With HSE06, we obtain for Ti5Al2 (C2/m) a near-Fermi-level density of states (DOS, window half-width ≈ 0.2 eV) of 0.591 states/eV per atom, a shear modulus (VRH average) of 67.38 GPa, a modulus of elasticity (Hill average) of 170.9 GPa, a νH of 0.269, a longitudinal sound velocity vl (polycrystalline) of 7.110 km/s and a transverse sound velocity vt of the polycrystalline aggregate of 3.999 km/s. With r2SCAN, we obtain for Li3AgTe (P63/m) a formation enthalpy of -0.53 eV/atom. In the lab, HfO2 (P21/c) shows a = 5.116, b = 5.172, c = 5.295 Å (on the paper's own axes). In the lab, unstrained HfO2 (monoclinic, baddeleyite type, P21/c) shows a density of 10.108 g/cm³ (298 K, X-ray density). Calculations on monoclinic hafnia (biaxially strained by -1% in the (010) plane) with r2SCAN yield an a-axis length of 5.042 Å, a cell parameter along the b axis of 5.199 Å, a length of lattice vector c of 5.217 Å, a ρ of 10.37 g cm⁻³, a ⟨dNN⟩ of 2.063 Å and a minimum distance from Hf to its nearest neighbors of 2.032 Å. Calculations on LaHfGa2 (Cmmm) with r2SCAN yield a near-Fermi-level density of states (DOS, window half-width ≈ 0.4 eV) of 0.746 states/eV per atom and a maximum phonon frequency at Γ (simulation cell) of 183.2 cm^-1. Calculations on CuSCO3F3 (R-3) with rVV10 yield a formation enthalpy of -1.22 eV/atom. Calculations on GaAlN2 (P4/mmm) with r2SCAN (remark: without LO-TO splitting) yield a highest-frequency Γ mode without LO–TO splitting of 675 cm^-1. With r2SCAN, we obtain for HgMg3Te2Se2 (Cmm2) a formation enthalpy of -0.98 eV/atom. With PBEsol, we obtain for NbPdZn2 (P4/mmm) (remark: doubtful: it relaxed to a cell whose proportions differ from the given one's by over 8%) a calculated bandgap energy of 0.00 eV.